Task: estimate the DFT (r2SCAN) result for Sn2OIF (P2_1/c).
Answer: volume 26 Å³/atom

Task: estimate the rev-vdW-DF2 result for Sn(NH3)Br2 (Cm).
Answer: volume 19 Å³/atom

Q: What does HSEsol give for InS9 (P-3)?
A: The volume is 29 Å³/atom.

Q: What does hybrid DFT (HSE06) give for NbPtGa (F-43m)?
A: The volume is 18 Å³/atom.

Task: estimate the DFT (r2SCAN) result for BaMgSnWO6 (R3m).
Answer: volume 13 Å³/atom

Q: What does DFT (r2SCAN) give for PbBi6O12 (P-1)?
A: The volume is 16 Å³/atom.

Task: estimate the DFT (r2SCAN) result for V3B4 (P-4m2).
Answer: volume 8 Å³/atom
When V3B4 (Immm) is measured, the volume is 8.52 Å³/atom (diffraction).

Task: estimate the DFT (r2SCAN) result for Ga4Ge3SiO8N4 (P2).
Answer: volume 10 Å³/atom

Q: What does DFT (r2SCAN) give for Be12SiB6 (Cm)?
A: The volume is 8 Å³/atom.

Q: What does r2SCAN+rVV10 give for InGaP2 (Pmc2_1)?
A: The volume is 23 Å³/atom.

Q: What does DFT (r2SCAN) give for Zr2CCl2 (P-3m1)?
A: The volume is 19 Å³/atom.

Q: What does DFT (r2SCAN) give for MgGa2GeN4 (I-4)?
A: The volume is 12 Å³/atom.